r²SCAN+rVV10 run on C5H14Cl2N2O3Pt (P-1) finished: cell volume per atom = 10 Å3/atom
DFT-r2SCAN run on Eu(BH4)2 (Fdd2) finished: cell volume per atom = 10 Å3/atom
r²SCAN+rVV10 run on RbTlSiS3 (C2/m) finished: cell volume per atom = 28 Å3/atom
r²SCAN+rVV10 run on C15H17NO (P2_1) finished: cell volume per atom = 9 Å3/atom
DFT-r2SCAN run on CrFeRu2 (Amm2) finished: cell volume per atom = 13 Å3/atom
r²SCAN+rVV10 run on C17H17NO4Zn (C2) finished: cell volume per atom = 10 Å3/atom
DFT-r2SCAN run on LiTlSnF4 (P2_1/m) finished: cell volume per atom = 17 Å3/atom
r²SCAN+rVV10 run on C12H13CuN3O8 (P-1) finished: cell volume per atom = 9 Å3/atom
DFT-r2SCAN run on La5ZnIn4 (P4/mmm) finished: cell volume per atom = 30 Å3/atom
r²SCAN+rVV10 run on C15H15NO (P2_1) finished: cell volume per atom = 9 Å3/atom
DFT-r2SCAN run on LiVTe3O12 (P2) finished: cell volume per atom = 12 Å3/atom
DFT-r2SCAN run on Y5As2O10Br (C2/m) finished: cell volume per atom = 15 Å3/atom
DFT-r2SCAN run on Sr3Ge5 (P-62m) finished: cell volume per atom = 27 Å3/atom
r²SCAN+rVV10 run on C2H7CeO8S (P-1) finished: cell volume per atom = 10 Å3/atom [lab value: volume = 9.84 Å³/atom (100 K, diffraction)]
r²SCAN+U run on Fe2(OH)3Cl (C2/m) finished: cell volume per atom = 11 Å3/atom [lab value: Fe2(OH)3Cl (Pnma): volume = 11.50 Å³/atom (293 K, diffraction)]
DFT-r2SCAN run on LaPt2Al2 (I4/mmm) finished: cell volume per atom = 20 Å3/atom
DFT-r2SCAN run on Zn8Al (I4/mmm) finished: cell volume per atom = 15 Å3/atom
r²SCAN+rVV10 run on UI2Cl (Cmcm) finished: cell volume per atom = 35 Å3/atom
r²SCAN+rVV10 run on Cs2Ce2PaS6 (C2/m) finished: cell volume per atom = 34 Å3/atom
DFT-r2SCAN run on TaNbSb4 (Cm) finished: cell volume per atom = 23 Å3/atom
DFT-r2SCAN run on Na5CmO4 (Immm) finished: cell volume per atom = 15 Å3/atom
r²SCAN+rVV10 run on NaTl2PuCl6 (P21/c) finished: cell volume per atom = 29 Å3/atom
DFT-r2SCAN run on Ba2PdAmO6 (Fm-3m) finished: cell volume per atom = 15 Å3/atom
DFT-r2SCAN run on Mg3In5Ga3 (P-62m) finished: cell volume per atom = 23 Å3/atom
DFT-r2SCAN run on LiSr2RhO6 (Fm-3m) finished: cell volume per atom = 12 Å3/atom
DFT-r2SCAN run on ZrPdGe (Pnma) finished: cell volume per atom = 17 Å3/atom
DFT-r2SCAN run on MgCu4Ag (F-43m) finished: cell volume per atom = 14 Å3/atom
DFT-r2SCAN run on Na2ZnB2O5 (C2/c) finished: cell volume per atom = 12 Å3/atom
DFT-r2SCAN run on Ca2PdF6 (P4_2/mnm) finished: cell volume per atom = 15 Å3/atom
DFT-r2SCAN run on Y3AuC (Pnma) finished: cell volume per atom = 23 Å3/atom
DFT-r2SCAN run on PdAsS (Pmn2_1) finished: cell volume per atom = 18 Å3/atom [lab value: PdAsS (P213): volume = 17.56 Å³/atom (diffraction)]
DFT-r2SCAN run on MnPd4Au (C2/m) finished: cell volume per atom = 15 Å3/atom